DFT results

Fe3Ni2 (P4/mmm, No. 123), +1.6% uniaxial strain along [100] / PBEsol / atomic volume 10.9 Å³/atom
VFe5S8 (Pm, No. 6) / PBEsol / atomic volume 14.7 Å³/atom
In3GaP3Sb (Cm), -1.5% uniaxial strain along [010] / PBEsol / atomic volume 25.8 Å³/atom
H4Hg2N2BrCl (Pmm2, No. 25) / HSE06 / atomic volume 16.5 Å³/atom
La2SeO5 (Aem2, No. 39) / rVV10 / atomic volume 17.0 Å³/atom
WCo2 (C2/m, No. 12), at 3 GPa / HISS / atomic volume 11.5 Å³/atom
Al8P3Sb5 (P3m1) / BEEF-vdW / atomic volume 26.6 Å³/atom
gamma-indium monoselenide (R3m, No. 160), -1.2% biaxial strain in the (10-10) plane / MACE-MPA-0+D3(BJ) (machine-learned potential) / atomic volume 29.7 Å³/atom
AgNi8In3 (R3m, No. 160), +1.5% biaxial strain in the (10-10) plane / PBEsol / atomic volume 13.3 Å³/atom
NbWS2Se2 (Pm, No. 6) / rev-vdW-DF2 / atomic volume 19.9 Å³/atom
Rb2UBr6 (Fm-3m, No. 225), +1.5% biaxial strain in the (001) plane / PET-OMat-S (machine-learned potential) / atomic volume 40.0 Å³/atom
V3PbC (Cmcm, No. 63), at 16 GPa / OFR2 / atomic volume 12.8 Å³/atom
potassium niobate (Pm-3m, No. 221), at 12 GPa / LAK / atomic volume 12.6 Å³/atom [expt.: KNbO3 (P4mm) at ambient pressure: volume 12.98 Å³/atom (diffraction)]
CrOs3Al2 (Cmmm, No. 65) / PBEsol / atomic volume 13.2 Å³/atom
Sr2ZnH6 (I4/mmm, No. 139) / PET-MAD-S 1.6 (machine-learned potential) / atomic volume 11.8 Å³/atom
SrCaMgPAs (Cmc21, No. 36), +2.4% biaxial strain in the (100) plane / r2SCAN / atomic volume 26.9 Å³/atom